Computed values

formula  space group  case  theory  remark  result  measured
Y$_{3}$Au$_{2}$Zn  P4/mmm, tetragonal  (110)-oriented surface, slab thickness = 12.6 Å  DFT-PBEsol  -  density of states N(E) averaged over approximately E$_{F}$ ± 0.2 eV 0.794 states/eV per atom  -
CsAlH2  Cmcm  (100) surface, 14.8 Å film  vdW-DF  -  ionization energy 1.99 eV  -
IrCo$_{7}$  Fm-3m, cubic  Co-site Cu (next to 12 Co), substitution level 1/28  DFT-PBEsol  -  energy of substitution 0.23 eV  -
CsNaC$_{2}$  Pbcm, orthorhombic  C-site Si (5-fold site), substitution level 1/16  hybrid DFT (HSE06)  doubtful: it includes the strain energy of another functional's geometry  energy of substitution 1.42 eV  -
BaMnPF  P4/nmm  (100) surface, 5.9 Å film  DFT (LDA)  -  net magnetic moment μ 0.56 μ_B/atom  -
MgCdZr6  Cmmm  -  hybrid DFT (HSE06)  -  calculated E$_{gap}$ 0.00 eV  -
Mg$_{3}$Y$_{3}$PtSi$_{2}$  P-62m, hexagonal  (10-10)-oriented surface, slab thickness = 12.4 Å  hybrid DFT (HSE06)  doubtful: it includes the strain energy of another functional's geometry  surface energy σ 1.35 J/m²  -
NbP2  C2/m  (110) surface, 9.0 Å film  DFT (r2SCAN)  -  surface energy σ 1.60 J/m²  -
PdZn$_{3}$  Pm-3m, cubic  (111)-oriented surface, slab thickness = 4.4 Å  DFT-PBEsol  -  surface energy σ 1.07 J/m²  -
LaCr2Si2C  P4/mmm  neutral Si-on-Cr antisite, 24-atom cell, from the pure elements  hybrid DFT (HSE06)  doubtful: it includes the strain energy of another functional's geometry  ΔE$_{f}$ -1.74 eV  -
Fe$_{5}$Al$_{8}$  I-43m, cubic  Fe-site Pd (12-fold site), substitution level 1/10  rMS-RPBEl  doubtful: it includes the strain energy of another functional's geometry  energy of substitution -0.73 eV  -
MnPt3  P63/mmc  -  DFT-PBEsol  -  lattice parameter a 5.465 Å; unit-cell edge length c 4.511 Å  -
4H-AgI  -  two-dimensional crystal, 4-layer-thick film  optPBE-vdW  doubtful  electron affinity 4.21 eV  -
NaH$_{2}$S$_{2}$O$_{4}$  C2, monoclinic  S-site Br (3-fold site), substitution level 1/8  r²SCAN+D3(BJ)  -  calculated largest energy gap near the Fermi level 2.380 eV; calculated E$_{LUMO}$ − E$_{HOMO}$ 1.362 eV  -
alpha-quartz SiO$_{2}$  -  -  DFT-PBEsol  -  atomic volume 12.9 Å³ per atom  volume 12.54 Å³/atom (diffraction)
CsRbAuP  Ama2  -  DFT-PBEsol  -  calculated E$_{g}$ (direct) 0.866 eV  -
Si8C7Ge  Pmm2  neutral C vacancy (site 3 of 5), 32-atom cell, from the pure elements  r²SCAN+D3(BJ)  doubtful  ΔE$_{f}$ 2.43 eV  -
Ti3MoAl2  P-3m1  (10-10) surface, 11.6 Å film  DFT (r2SCAN)  -  surface energy σ 2.42 J/m²  -
PtNi$_{6}$AgAl$_{8}$  Cmmm, orthorhombic  neutral Ag on the Ni site (site 3 of 3), vs. pure elements, 32 atoms/cell  DFT (r2SCAN)  -  ΔE$_{f}$ 1.69 eV  -
Hf$_{2}$MnIr  Fm-3m, cubic  neutral vacant Mn site, calculated in a cell of 32 atoms  AM05  -  density of states N(E) averaged over approximately E$_{F}$ ± 0.4 eV 0.397 states/eV per atom  -
InSbSnS  R3m  (11-20) surface, 9.5 Å film  optB86b-vdW  -  ionization energy 4.76 eV  -
GeSi$_{7}$  P-4m2, tetragonal  Ge-site Bi, substitution level 1/4  MVS  -  calculated largest energy gap near the Fermi level 0.566 eV; calculated E$_{LUMO}$ − E$_{HOMO}$ 0.000 eV  -
Ge$_{2}$SbS$_{3}$  P-1, triclinic  Sb-site Se, substitution level 1/6  r²SCAN+rVV10  -  lattice parameter a 3.537 Å; lattice constant b 7.495 Å; unit-cell edge length c 10.59 Å; doped-site bond distance d$_{avg}$, averaged over the 2 nearest neighbours 2.288 Å; ΔV$_{atom}$/V$_{atom}$ -0.524 %  -
Sc$_{2}$RuAgC  P4/mmm, tetragonal  Ru-site Au, substitution level 1/6  DFT (LDA)  doubtful: it includes the strain energy of another functional's geometry  energy of substitution 0.52 eV  -